Compound  Space group  Method  Result  measured
AlIrTi$_{6}$  Amm2, orthorhombic  r²SCAN  Fermi-level density of states g(E$_{F}$) in the presence of SOC 0.51 per eV per atom; atomization energy per atom with SOC 5.13 eV per atom  -
AsC$_{2}$Hf$_{4}$Si  P$\bar{6}$m2, hexagonal  r²SCAN  real dielectric function ε$_{1}$(633 nm) -0.53; absorptive part ε$_{2}$ of the complex permittivity for 633 nm light 19  -
Cs2KTlO3  C2/m  HSE  calculated band-gap energy 2.99 eV  -
AlAu$_{3}$  Pmmn, orthorhombic  r²SCAN  width of the photon-energy range with hyperbolic dispersion 0.00 eV; average interband ε₂ between 800 and 2500 nm 28  -
Sr4ScIn5  P4/mmm  r²SCAN  bare intraband plasma frequency ħω_p 4.43 eV; smallest eigenvalue of the unscreened plasma frequency tensor 3.42 eV; lowest plasmon frequency 10.57 eV; plasmonic figure of merit −ε′/ε″ at 633 nm 0.46; solar absorptivity of the opaque material 38 %; visible light transmittance of a 10 nm film 33 %  -
Nb$_{5}$Si$_{3}$  P6$_{3}$/mcm, hexagonal  r²SCAN  atomic volume 16.2 A^3/atom  Nb5Si3 (I4/mcm): volume 15.91 Å³/atom (diffraction)
Hf$_{2}$Pt$_{2}$Sc  P4/mbm, tetragonal  r²SCAN  450 nm reflectance 47 %; 550 nm reflectance 55 %; 633 nm reflectance 57 %; 650 nm reflectance 57 %  -
Bi$_{2}$BrO$_{4}$Yb  P4/mmm, tetragonal  r²SCAN  shear elastic modulus 43.0 GPa; E 109 GPa; Poisson's coefficient ν 0.26; volumetric mass density 8.89 g/cc; K 67.8 GPa; universal anisotropy index A^U 1.5  -
GeNa$_{2}$P$_{2}$Sn  P3m1, trigonal  r²SCAN+rVV10 shifted to the HSE06 gap  ordinary index n$_{o}$ at 589 nm (E ⊥ c) 3.82; index of refraction for c-polarized light (589 nm) 3.35  -
CsLiS$_{3}$Ti  Cmcm, orthorhombic  r²SCAN shifted to the HSE06 gap  calculated onset–gap separation (E$_{onset}$ − E$_{gap}$) 0.33 eV; optical absorption edge at 10 μm⁻¹ (direct transitions only) 2.60 eV; optical absorption coefficient for vertical transitions at a wavelength of 589 nm 0.00 per μm; ideal solar conversion efficiency of a 0.5 micron thick PV cell without phonon-assisted absorption 12.9 %  -
AlNi$_{2}$Si  P4/mmm, tetragonal  r²SCAN  real dielectric function ε$_{1}$(633 nm) 1.2; absorptive part ε$_{2}$ of the complex permittivity for 633 nm light 19  -
C$_{13}$H$_{18}$BrNO$_{2}$  P$\bar{1}$, triclinic  r²SCAN+rVV10  ∂E$_{g}$/∂p -115 meV/GPa; calculated dE_g/d ln V 1.38 eV; calculated change in the smallest direct energy gap per unit volumetric strain 1.04 eV; K 12.0 GPa  -